Calculated properties

BaSrZr2O6 (Cmcm), +0.8% (001) biaxial strain; MACE-MPA-0 (machine-learned potential); volume: 15.1 Å³/atom
RuCoNiSi6 (P3m1); DFT (PBE); volume: 13.8 Å³/atom
BeZnS2 (P3m1); DFT (PBE); volume: 17.3 Å³/atom
HfZrO4 (P21/m), +2% biaxial strain in the (001) plane; DFT (PBEsol); volume: 11.2 Å³/atom
ordered Sc0.75Al0.25N (Cmmm); r2SCAN meta-GGA; volume: 10.7 Å³/atom
GeSi2O6 (C2), -1% biaxial strain in the (001) plane; DFT (PBE); volume: 13.4 Å³/atom
ordered Ge0.25Si0.75C (R3m); DFT (PBEsol); volume: 10.9 Å³/atom
CoPdNi2 (Pmm2), +2.4% biaxial strain in the (010) plane; EAM (force field); volume: 12.5 Å³/atom
RhPtAl2 (P4/mmm); PET-MAD-S 1.6 (machine-learned potential); volume: 13.9 Å³/atom
ordered PbS0.5Se0.5 (R-3m); DFT-LDA; volume: 26.2 Å³/atom
Ta4WVC6 (P3m1), -1.2% (0001) biaxial strain; rev-vdW-DF2; volume: 10.4 Å³/atom
Fe3In (Pm-3m); DFT (PBEsol); volume: 13.3 Å³/atom
TiMo2S3Se3 (P3m1); GFN1-xTB (tight binding) (remark: doubtful: it relaxed to a cell whose proportions differ from the given one's by over 8%); volume: 18.7 Å³/atom
alpha-GeTe; SCAN; volume: 26.5 Å³/atom [experiment: GeTe (Fm-3m): volume = 27.16 Å³/atom (diffraction)]
NaCl-type ZrAs, +0.5% (001) biaxial strain; DFT (PBEsol); volume: 19.9 Å³/atom [experiment: unstrained ZrAs (P63/mmc): volume = 20.16 Å³/atom (diffraction)]
La2YTaO7 (Cmmm), at 2.5 GPa; PET-OMat-S (machine-learned potential); volume: 14.7 Å³/atom